Computed values

crystal; space group; case; method; remark; result; observed
Ir4SiGe3; Cm; on the lattice of Co4SiGe3; GGA-PBEsol; -; density of states within about 0.2 eV of the Fermi energy 0.343 states/eV per atom; -
Zr2AgC; P6_3/mmc; -0.5% biaxial strain in the (0001) plane; GGA-PBEsol; -; "cell length a 3.242 Å; c 14.69 Å; ρ 7.510 g/cm3; mean NN distance 2.460 Å; shortest C nearest-neighbour distance 2.267 Å; distance from carbon to the furthest atom in its first coordination sphere 2.267 Å"; -
SiPCl; P1; -0.8% uniaxial strain along [001]; r2SCAN+D3(BJ); -; calculated Eg (direct) 1.061 eV; -
rocksalt vanadium carbide; -; -; rSCAN; -; mean atomic volume 8.9 Å³ per atom; volume = 9.14 Å³/atom (diffraction)
Zn5HgTe6; P3m1; -; Stillinger-Weber (force field); -; mean atomic volume 29.2 Å³ per atom; -
Ca2ScNbO6; P4/mmm; at 1.5 GPa; GGA-PBEsol; -; "cell length a 3.973 Å; c 8.001 Å; ρ 4.128 g/cm3; mean NN distance 2.093 Å; shortest Sc nearest-neighbour distance 1.987 Å; distance from scandium to the furthest atom in its first coordination sphere 2.068 Å"; -
NiAs-type nickel(II) sulfide; -; -0.75% uniaxial strain along [1-100]; PET-OMat-S (machine-learned potential); -; "total energy per atom referenced to zero strain 0.150 meV/atom; uniaxial normal stress (compression negative) -0.432 GPa"; -
ScIn2GaO6; R3; -; r²SCAN; -; "Hill shear modulus 80.43 GPa; Young's modulus (Voigt–Reuss–Hill average) 211.1 GPa; C11 329.5 GPa; C12 161.4 GPa; C13 118.9 GPa"; -
GeSnS2Se2; P3m1; -; GGA-PBEsol; doubtful: it includes the strain energy of another functional's geometry; formation enthalpy -0.28 eV/atom; -
Na2NiSi2O6; Fdd2; -; PBE+U; -; "cell length a 7.174 Å; unit-cell edge length b 22.19 Å; c 7.310 Å"; -
MnCoCuPb; F-43m; -; GGA-PBE; -; "cell length a 6.227 Å; ρ 10.58 g/cm3; mean NN distance 2.697 Å"; -
LiIrGa2; Fm-3m; -; r²SCAN; -; "cell length a 6.030 Å; ρ 10.26 g/cm3; mean NN distance 2.611 Å; shortest Ga nearest-neighbour distance 2.611 Å; distance from gallium to the furthest atom in its first coordination sphere 2.611 Å"; a = 6.032 Å (295 K, powder X-ray diffraction)
CaBe2Ge2-type LaNi2As2; -; -2.4% biaxial strain in the (001) plane; PET-OMat-S (machine-learned potential); -; "total energy per atom referenced to zero strain 9.607 meV/atom; average in-plane stress (tensile positive) -3.886 GPa"; -
GeYInSe4; I-4m2; on the lattice of GeBiInSe4; GGA-PBEsol; doubtful; density of states within about 0.2 eV of the Fermi energy 0.235 states/eV per atom; -
InGaAlN3; P3m1; +3.6% uniaxial strain along [11-20]; r²SCAN; -; calculated band gap Eg 1.05 eV; -
Li2CdMn3O8; R-3m; -; MACE-MPA-0 (machine-learned potential); -; lowest zone-center optical phonon frequency (negative if imaginary) 91.17 1/cm; -
potassium chromite; R-3m; -; GGA-PBEsol; not the ground state; mean atomic volume 11.9 Å³ per atom; volume = 11.97 Å³/atom (diffraction)
Zr3Ga2; P4/mbm; -0.75% biaxial strain in the (001) plane; GGA-PBEsol; -; "density of states within about 0.2 eV of the Fermi energy 1.099 states/eV per atom; average in-plane stress (tensile positive) -1.478 GPa"; -
Mg2Zn2S3Se; P3m1; -; AM05+U; -; mean atomic volume 21.4 Å³ per atom; -
RhPb2; I4/mcm; -; GGA-PBE; -; density of states within about 0.2 eV of the Fermi energy 0.517 states/eV per atom; -
CuPt-ordered GaAlAs2; R3m; at 0.5 GPa; GFN1-xTB (tight binding); -; mean atomic volume 22.6 Å³ per atom; -
Ni3Sb2PCl; C2; -3% uniaxial strain along [001]; rev-vdW-DF2; -; density of states within about 0.4 eV of the Fermi energy 0.513 states/eV per atom; -
PdTiMoSe6; -; sheet, -1.2% biaxial strain in its plane; vdW-DF-cx; doubtful; density of states within about 0.2 eV of the Fermi energy 0.180 states/eV per atom; -
Sr3ZrTi2O9; P-3m1; -0.75% biaxial strain in the (11-20) plane; rigid-ion Morse (force field); -; mean atomic volume 12.7 Å³ per atom; -
Sn3GeSi3; Cm; +1.5% shear strain between [001] and [010]; GGA-PBEsol; -; calculated band gap Eg 0.00 eV; -
CaPbTi2O6; P4/mmm; on the lattice of CaPbNb2O6; GGA-PBEsol; -; calculated band gap Eg 1.75 eV; -
Nb3WS4Se4; -; freestanding sheet; GGA-PBE; doubtful: it includes the strain energy of another functional's geometry; formation enthalpy -0.88 eV/atom; -
Ag3Al5; P4/mmm; +1% biaxial strain in the (001) plane; r²SCAN; -; "cell length a 4.088 Å; c 8.025 Å; ρ 5.676 g/cm3; mean NN distance 2.861 Å; shortest Al nearest-neighbour distance 2.858 Å; distance from aluminum to the furthest atom in its first coordination sphere 2.891 Å"; -
Fe2PtNi; P2/m; -; GGA-PBE; -; net spin moment 1.62 μB per atom; -
Cs2Zn3N2Se; P6/mmm; -; PBE+D3(BJ); -; hole effective mass (harmonic mean over directions) 0.550 m_e; -
indium oxide; R-3; +5.4% shear strain between [0001] and [11-20]; BLYP+D3(BJ); -; "total energy per atom referenced to zero strain 5.673 meV/atom; shear stress τ 2.380 GPa"; -
CoPdSi2; P2_1; -; GGA-PBEsol; -; "ρ 7.551 g/cm3; mean NN distance 2.379 Å; cell length a 4.590 Å; unit-cell edge length b 4.612 Å; c 4.604 Å; interaxial angle β in the conventional cell 91.80 °"; -